First-principles data

Fe2 Pd1 Pt1 (P4/mmm, No. 123), (110) facet, 5.7 Å slab | DFT-r2SCAN | density of states within about 0.2 eV of the Fermi level: 0.754 states/eV per atom | spin polarisation near the Fermi level: -62.13 % | largest spin moment on one atom: 3.360 μB
L12 Fe$_{3}$Ga, molybdenum substitutional on gallium (MoGa), on 1 of 8 sublattice sites | SOGGA (remark: doubtful) | density of states within about 0.4 eV of the Fermi level: 0.778 states/eV per atom | spin polarisation near the Fermi level: -25.58 % | net spin moment of the cell: 51.41 μB | largest spin moment on one atom: 2.263 μB
Pb4 S1 Se4 Sn1 (R3m, No. 160), (11$\bar{2}$0) facet, 6.4 Å slab | DFT-HSE06 | surface energy: 0.39 J/m²
Ca2 Na3 O6 Ta1 (Fddd, No. 70), (001) facet, 14.6 Å slab | r2SCAN+rVV10 | surface energy: 1.25 J/m²
C3 Ge8 Si5 (Cm, No. 8), arsenic substitutional on silicon (AsSi) (site 1 of 5), on 1 of 15 sublattice sites | DFT-r2SCAN | lattice constant a: 6.360 Å | lattice constant b: 3.671 Å | lattice constant c: 24.39 Å | mean distance from the doped site to its 4 nearest neighbours: 2.391 Å | change in volume per atom: 0.320 %
Ba2 Ni2 Rh1 (R$\bar{3}$m, No. 166) | PET-OMat-S (machine-learned potential) | volume: 29.9 Å³ per atom
Cd1 Hg3 Te4 (P$\bar{4}$m2, No. 115), indium substitutional on mercury (InHg) (site 2 of 2), on 1 of 12 sublattice sites | DFT-r2SCAN | substitution energy: -0.08 eV
Mg1 S4 Se1 Zn4 (Imm2, No. 44), aluminum substitutional on magnesium (AlMg), on 1 of 5 sublattice sites | PBEsol+D3 | computed widest gap near the Fermi level: 2.026 eV | computed gap between filled and empty levels: 0.000 eV
Al1 Cu1 S1 Te1 (I2$_{1}$2$_{1}$2$_{1}$, No. 24), arsenic substitutional on sulfur (AsS), on 1 of 8 sublattice sites | DFT-PBEsol | substitution energy: 1.64 eV
Al4 Cu2 Fe1 (I4/mmm, No. 139), silicon substitutional on aluminum (SiAl), on 1 of 20 sublattice sites | DFT-HSE06 | density of states within about 0.4 eV of the Fermi level: 0.326 states/eV per atom
Ge1 Ta2 (I4/mcm, No. 140), tin substitutional on germanium (SnGe), 12.5% Sn doping | OFR2 | density of states within about 0.4 eV of the Fermi level: 0.610 states/eV per atom
Al1 In4 P2 Sb3 (Imm2, No. 44), (010) facet, 8.8 Å slab | PET-OMat-S (machine-learned potential) | surface energy: 0.43 J/m²
ilmenite-type MgGeO$_{3}$, niobium substitutional on germanium (NbGe), on 1 of 8 sublattice sites | DFT-r2SCAN | net spin moment of the cell: 0.999 μB | largest spin moment on one atom: 0.719 μB
As1 Ni2 Sn1 (Pmmn, No. 59), cadmium substitutional on tin (CdSn), on 1 of 8 sublattice sites | SevenNet-l3i5 (machine-learned potential) | substitution energy: 0.57 eV
AuAg5Zn6 (P-1), neutral Au-on-Ag antisite (site 3 of 3), 24-atom cell | DFT-PBEsol | largest shift of a host atom: 0.082 Å
Co1 Ni6 Pt1 (P$\bar{6}$m2, No. 187) | r2SCAN+rVV10 (remark: doubtful: it includes the strain energy of another functional's geometry) | energy of formation: 0.01 eV per atom
Br6 Na3 V1 (C2, No. 5), (100) facet, 10.1 Å slab | DFT-HSE06 (remark: doubtful: this k-mesh is coarse for a metal) | ionization potential: 7.23 eV
theta-Al$_{2}$O$_{3}$, molybdenum substitutional on aluminum (MoAl) (6-fold site), on 1 of 12 sublattice sites | DFT-PBEsol | computed gap between filled and empty levels: 1.488 eV
Au4 Ca2 Mg1 Sr1 (R$\bar{3}$m, No. 166), copper substitutional on magnesium (CuMg), on 1 of 4 sublattice sites | DFT-PBEsol | density of states within about 0.4 eV of the Fermi level: 0.508 states/eV per atom
Ba1 I1 Te1 (Immm, No. 71), (010) facet, 6.5 Å slab | DFT-HSE06 | computed band gap: 2.79 eV
Co1 Fe1 Ni6 Pt4 (Immm, No. 71) | DFT-PBEsol | volume: 12.2 Å³ per atom
orthorhombic CaZrO$_{3}$ (Pnma, No. 62) | DFT-r2SCAN | lattice constant a: 5.770 Å | lattice constant b: 8.013 Å | lattice constant c: 5.579 Å [experiment: a = 5.759, b = 8.007, c = 5.583 Å (diffraction, on the paper's own axes)]
InAl5As2Sb4 (P3m1) | DFT-PBEsol | computed gap between filled and empty levels: 0.016 eV
4H-AgI (P6$_{3}$mc, No. 186) | HSE06+D3 | mean electron mass: 0.25 electron masses [experiment: AgI (phase not stated): electron mass 0.53 m_e (weighted average over directions)]